Calculated properties

We ran ωB97X on TiSi₅C₆ [P3m1, no. 156] and found that its calculated band-gap energy is 6.16 eV. We ran HSE06 on SrPtGa3 [I4mm] (at 5 GPa) and found that its calculated band-gap energy is 0.00 eV. When HfAuAl [P63/mmc] (on the lattice of NbAuAl) is calculated with HSE12, the calculated band-gap energy is 0.00 eV. When Al₂Y [I4/mmm, no. 139] (at the lattice parameters of Mg₂Y) is calculated with WC+SOC, the calculated band-gap energy is 0.00 eV. Experiment gives unstrained Al2Y (Fd-3m) a band gap of 0 eV (a metal, no gap). When rhombohedral Al₄C₃ is calculated with HSE06, the calculated band-gap energy is 2.18 eV. As measured, Al4C3 (R-3m) has a band gap of 2.3 eV (single crystal, optical absorption). When GaAlB3N5 [R3m] is calculated with HSE06, the calculated band-gap energy is 3.72 eV. We ran r2SCAN on NbMo₂Se₂Te₄ [P3m1, no. 156] ((0001) biaxial strain, ε = -1.5%) and found that its calculated band-gap energy is 0.00 eV. When NaHfS₂ [R3̄m, no. 166] is calculated with LDA, the calculated band-gap energy is 0.00 eV. When Mg2Zn3S4Te [R3m] is calculated with evGW0@r²SCAN, the calculated band-gap energy is 1.86 eV. We ran r²SCAN+D3(BJ)-ATM on Lu2Pd2PBiO2 [P4mm] (on the lattice of La2Pd2PBiO2) and found that its calculated band-gap energy is 0.00 eV. When pyrite-type MgO₂ ((001) biaxial strain, ε = -2%) is calculated with HSE06, the calculated band-gap energy is 6.23 eV. As measured, MgO2 (Pa-3) has an optical gap of 4.41 eV (nanostructure, UV-Vis absorption). When MgCd₃Se₂S₂ [Cmm2, no. 35] is calculated with HISS, the calculated band-gap energy is 2.63 eV. We ran PBEsol+DMFT on NbW₂S₄ [C2/m, no. 12] and found that its calculated band-gap energy is 0.00 eV. When δ-TaNO is calculated with HSE06, the calculated band-gap energy is 2.64 eV. In the lab, TaNO (P21/c) shows a band gap of 2.5 eV. We ran HSE06 on Cu₂GeO₃ [Imm2, no. 44] (remark: doubtful) and found that its calculated band-gap energy is 1.30 eV. When AuCuHgSnS₄ [I4̄, no. 82] is calculated with AM05, the calculated band-gap energy is 0.00 eV. When Lu₂C₃N₆ [C2/m, no. 12] is calculated with DD-RSH-CAM+SOC, the calculated band-gap energy is 4.55 eV. We ran HSE06 on Mg₂Zn₃SSe₄ [R3m, no. 160] ((101̄0) biaxial strain, ε = +1.6%) and found that its calculated band-gap energy is 2.46 eV. When WMoSiGe₃ [Cm, no. 8] (+1% axial strain in the [100] direction) is calculated with HSEsol, the calculated band-gap energy is 0.00 eV. We ran HISS on LaCuGa [Imm2, no. 44] (at the lattice parameters of LaPdGa) and found that its calculated band-gap energy is 0.00 eV. When V₄Cr [R3̄m, no. 166] (shear strain of +0.75% between the [112̄0] and [0001] directions) is calculated with LDA, the calculated band-gap energy is 0.00 eV. When MgAl₂SeS₃ [Cm, no. 8] is calculated with LDA, the calculated band-gap energy is 2.34 eV. We ran HSEsol on CrFe4Co [F-43m] and found that its calculated band-gap energy is 0.00 eV. We ran sX-LDA on InSbS₂Se [P2₁/m, no. 11] and found that its calculated band-gap energy is 1.57 eV.